Simulation summary

SrCd2P2 (P-3m1) by PBE (remark: without LO-TO splitting) -> ω_max(Γ) 243 cm⁻¹
rock-salt vanadium mononitride (Fm-3m, No. 225) by WC -> volume per atom 8.6 Å3/atom [observed: volume 8.79 Å³/atom (diffraction)]
ZrTa2C3 (C2/m), C2/m order with 50% unlike pairs by PBE -> DOS near E_F (about ±0.4 eV) 0.292 states/eV per atom
InGa2Al3N6 (P3m1, No. 156), -2.4% biaxial strain in the (10-10) plane by r2SCAN -> lowest optical phonon frequency at Γ (imaginary shown as negative) 67.14 cm⁻¹, mean clamped-ion dielectric constant 4.970, long-wavelength index of refraction (isotropic average) 2.229
Sr2HfGeO6 (Fm-3m, No. 225) by MACE-MPA-0 (machine-learned potential) -> bulk modulus 165 GPa
ZrSi3O8 (Fmm2, No. 42), +1.5% biaxial strain in the (100) plane by r2SCAN -> theoretical minimum vertical band gap 5.231 eV
TiMoCN (P3m1, No. 156) by PET-MAD-S 1.6 (machine-learned potential) -> lowest optical phonon frequency at Γ (imaginary shown as negative) 183.2 cm⁻¹
TiNbCu4Al2 (P4/mmm, No. 123) by PBE -> enthalpy of formation -0.20 eV/atom